Calculated properties

Formula; Space group; Method; Formation energy [eV/atom]; expt.
CuSbS2; Pnma; PBE+D3(BJ); -0.34; formation enthalpy -126.9 kJ/mol (powder, 298 K, EMF with a Cu+ solid electrolyte)
Hf1 O4 Si1; R-3m; PBEsol; -2.62; Hf1 O4 Si1 (I41/amd): formation enthalpy -2050 kJ/mol (powder, 298 K, drop solution calorimetry)